Simulation summary

GaAl₂BP₄ (Pmm2, no. 25) by GGA-PBEsol -> computed direct band gap 0.782 eV
gallium aluminum phosphide GaAl₂P₃ (Imm2, no. 44) by GLLB-SC -> computed direct band gap 3.019 eV
Sc₃SbS₃ (Cm, no. 8) by GGA-PBEsol -> computed direct band gap 1.196 eV
MgAl₂GeN₄ (I4̄2m, no. 121), (100)-plane biaxial strain: +1.5% by HSE -> computed direct band gap 4.519 eV
AgAsCO (P2₁/m, no. 11) by DFT-LDA -> computed direct band gap 0.945 eV
Cu₂ZnSiS₄ (Pmn2₁, no. 31), uniaxially strained by +1.5% along [001] by RS-DDH -> computed direct band gap 2.640 eV; vs lab value: unstrained Cu2ZnSiS4 (wurtz-stannite, Pmn21): smallest direct gap = 3.48 eV (single crystal, E parallel to c, extrapolated to 0 K, piezoreflectance)
Na2SrSnCl6 (R3) by HSE -> computed direct band gap 4.715 eV
ferroelectric LiNbO₃, (112̄0)-plane biaxial strain: +1% by N12 -> computed direct band gap 3.654 eV; vs lab value: unstrained LiNbO3 (R3c): smallest direct gap = 4.12 eV (optical absorption)
titanium platinum lead silicide Ti₄Pt₄Pb₃Si (Amm2, no. 38) by HSE -> computed direct band gap 0.986 eV
HBr phase III, at p = 0.5 GPa by HSE06+D3 -> computed direct band gap 6.005 eV
magnesium cadmium zinc sulfide MgCd₂Zn₂S₅ (Imm2, no. 44) by HISS -> computed direct band gap 3.333 eV
2H-SnS2 (P-3m1), +1.6% biaxial strain in the (10-10) plane, other dimensions held by HSE06+D3 -> computed direct band gap 2.783 eV, strain energy Es 2.623 meV/atom, direction-averaged in-plane stress σip (positive for tension) 1.181 GPa; vs lab value: unstrained SnS2 (CdI2 type (C6), P-3m1): smallest direct gap = 2.88 eV (direct transition, optical absorption)
wurtzite InP, [11̄00] axis strained by +1.5%, remaining dimensions unchanged by r²SCAN0 -> computed direct band gap 2.335 eV, strain energy Es 2.166 meV/atom, uniaxial stress (tension positive) 1.900 GPa; vs lab value: InP (P63mc): band gap = 1.42 eV (nanostructure, 300 K, photoluminescence)
anatase-type TaNO, (001)-plane biaxial strain: -4.5% by LC-ωPBE -> computed direct band gap 8.655 eV, strain energy Es 60.34 meV/atom, direction-averaged in-plane stress σip (positive for tension) -15.48 GPa; vs lab value: unstrained TaNO (C2/m): smallest direct gap = 2.59 eV (powder, optical)
yttrium scandium indium nitride Y₂ScInN₄ (P4/mmm, no. 123) by HSE -> computed direct band gap 0.952 eV
cesium strontium fluoride Cs₂SrF₄ (I4/mmm, no. 139), +1% (001) biaxial strain, out-of-plane dimension fixed by GGA-PBEsol -> computed direct band gap 5.698 eV
ZnAl₄P₄S (R3m, no. 160), lattice fixed to that of ZnGa₄P₄S by DD-PBE0 -> computed direct band gap 3.177 eV
Zn₄Hg₂Se₄TeS (Cm, no. 8) by HSE -> computed direct band gap 0.703 eV, directionally averaged hole effective mass (harmonic mean) 0.250 m0
RbC₂N₂Br (C2/m, no. 12) by M08-HX -> computed direct band gap 8.795 eV
Pb₅CdS₅Se (P3m1, no. 156), uniaxially strained by +2% along [0001] by HISS+SOC -> computed direct band gap 0.814 eV
aluminum gallium nitride AlGaN₂ (R3m, no. 160), (0001)-plane biaxial strain: -0.8% by HSE -> computed direct band gap 3.964 eV
KAsF6 (R-3), -1.5% uniaxial strain along [0001] by HSE -> computed direct band gap 8.157 eV
Li2Ag2TiS4 (C222) by HSE -> computed direct band gap 3.043 eV, directionally averaged hole effective mass (harmonic mean) 0.745 m0
Zn₃SSeTe (Cm, no. 8), strained +2.25% in shear between [001] and [010] by HSE -> computed direct band gap 2.119 eV
MgZnO2 (R3m), -2% biaxial strain in the (0001) plane by DFT-LDA -> computed direct band gap 1.776 eV; vs lab value: MgZnO2 (alloy, P63mc): band gap = 4.5 eV (film)
half-Heusler HfRhBi, lattice fixed to that of HfRhSb by DD-PBE0 -> computed direct band gap 0.915 eV
Li2SnO3 (Cmmm), +1.2% uniaxial strain along [100] by HSE -> computed direct band gap 4.408 eV, strain energy Es 1.134 meV/atom, uniaxial stress (tension positive) 2.893 GPa
calcium hafnium fluoride CaHfF₆ (C2/m, no. 12) by HSE -> computed direct band gap 9.497 eV
cadmium mercury zinc sulfide CdHgZn₂S₄ (R3m, no. 160) by DD-RSH-CAM+SOC -> computed direct band gap 2.123 eV
lanthanum scandium tantalum oxide LaScTa₂O₈ (C2, no. 5), (100)-plane biaxial strain: -1% by evGW0@PBEsol -> computed direct band gap 6.072 eV
NaAcPH (P4/nmm) by GGA-PBEsol -> computed direct band gap 0.936 eV
strontium oxide SrO₂ (Cmcm, no. 63), uniaxially strained by +1.5% along [001] by evGW@r²SCAN -> computed direct band gap 6.813 eV